Simulation summary

Compound & Symmetry & System & Functional & Remark & Result & experiment \\
\hline
A15 Mo3Ge & - & - & LAK & - & calculated electronic band gap 0.00 eV & band gap = 0 eV (A15, a metal, no gap) \\
TlInP2 & R3m, #160 & -2% biaxial strain parallel to (11-20) & r2SCAN meta-GGA & - & atomic volume 26.0 Å3/atom & - \\
Nb2S5 & I4/mmm & - & SCAN & - & N(E) within ~0.2 eV of E_F 0.405 states/eV per atom & - \\
ordered ZnGeSe1.5Te1.5 & Cm, #8 & - & PBE+D3(BJ) & - & average distance from the Ge site to its 5 nearest neighbors 2.657 angstrom & - \\
Sn5Ge7 & C2, #5 & - & PET-OMat-S (machine-learned potential) & - & ΔH_f 0.13 eV atom⁻¹ & - \\
L10 FePt & P4/mmm & +1% biaxial strain in the (001) plane & DFT-LDA & - & atomic volume 13.2 Å3/atom & unstrained FePt (P4/mmm): volume = 13.80 Å³/atom (diffraction) \\
KLaGeO4 & P4/nmm, #129 & - & MACE-MPA-0 (machine-learned potential) & - & ΔH_f -2.47 eV atom⁻¹ & - \\
ordered ScIn0.5Ga0.5O3 & R3, #146 & +1% biaxial strain parallel to (11-20) & DFT (PBEsol) & - & strain-induced change in total energy 1.886 meV per atom; average in-plane stress (tensile positive) 2.659 GPa & - \\
ordered Mg0.5Zn0.25Hg0.25S0.25Te0.75 & Pmm2, #25 & -1% biaxial strain parallel to (001) & r2SCAN meta-GGA & - & hole eff. mass (directional harmonic avg.) 0.516 m_e; strain-induced change in total energy 0.921 meV per atom; average in-plane stress (tensile positive) -0.495 GPa & - \\
ordered MgSn0.5Si0.5O3 & R3, #146 & +1.5% biaxial strain parallel to (0001) & r2SCAN meta-GGA & doubtful & hole eff. mass (directional harmonic avg.) 2.373 m_e & - \\
K2PdC2 & P-3m1, #164 & with the lattice vectors of Rb2PdC2 & HSE06@PBE & - & calculated direct band gap 2.217 eV & unstrained K2PdC2 (P-3m1): smallest direct gap = 2.55 eV (powder, diffuse reflectance) \\
L12 Ni3Fe & - & - & DFT (PBEsol) & - & c12 178.0 GPa; c44 145.4 GPa; largest local spin magnetic moment μ_spin 2.828 μB; ν_H 0.293; polycrystalline longitudinal elastic wave velocity v_l 6.348 km/s; speed of sound (shear waves, polycrystal) 3.434 km/s & C12 = 153.8 GPa (rectangular parallelepiped resonance), C44 = 124 GPa (298 K), ordered moment = 2.99 μB (Cu3Au type, for Fe, ordered state) \\
MgZn2Se3 & Imm2 & - & DFT (PBEsol) & - & calculated direct band gap 1.621 eV & - \\
Cs2NaAlCl6 & Fm-3m & -2% biaxial strain in the (001) plane & GLLB-SC & - & calculated direct band gap 7.789 eV & - \\
BaSnHf2O6 & Amm2 & +1.5% uniaxial strain along [100], other dimensions held & MACE-MPA-0+D3(BJ) (machine-learned potential) & - & strain-induced change in total energy 2.980 meV per atom; applied uniaxial stress (σ > 0 for tension) 4.277 GPa & - \\
ZnCd3Te4 & P-43m & -3.6% uniaxial strain along [110], other dimensions held & DFT (PBE) & without LO-TO splitting & maximum zone-center phonon frequency (no LO-TO splitting) 201 cm⁻¹ & - \\
Ni3Cu3InBi & Pm & +1% biaxial strain in the (001) plane & DFT-LDA & - & N(E) within ~0.2 eV of E_F 0.525 states/eV per atom; strain-induced change in total energy 1.596 meV per atom; average in-plane stress (tensile positive) 1.948 GPa & - \\
SnSiGe2O8 & P-1 & +1% biaxial strain in the (001) plane & WC & - & calculated electronic band gap 1.73 eV & - \\
ScSbSeTe2 & R3m, #160 & - & PBE+D3(BJ) & - & lowest zone-center optical phonon frequency (negative if imaginary) 46.24 cm⁻¹ & - \\
FeMn2Ni & P4/mmm & on the lattice of FePt2Ni & DFT-LDA & - & c44 66.59 GPa & - \\
ordered TlSn0.5Ge0.5Cl3 & Pm, #6 & - & DFT (PBEsol) & - & atomic volume 28.5 Å3/atom & - \\
Li3AuO & Pm-3m, #221 & - & SCAN & - & modulus of rigidity (Hill average) 37.26 GPa; VRH-averaged elastic modulus E 92.19 GPa; c11 97.28 GPa; c12 39.05 GPa; c44 43.95 GPa & - \\
cesium iodide & Fm-3m, #225 & - & GW (G0W0 from PBE) & - & calculated direct band gap 5.984 eV & CsI (Pm-3m): band gap = 6.2 eV \\
Li4Co3Ge & R32, #155 & - & DFT (PBE) & - & largest local spin magnetic moment μ_spin 1.240 μB & - \\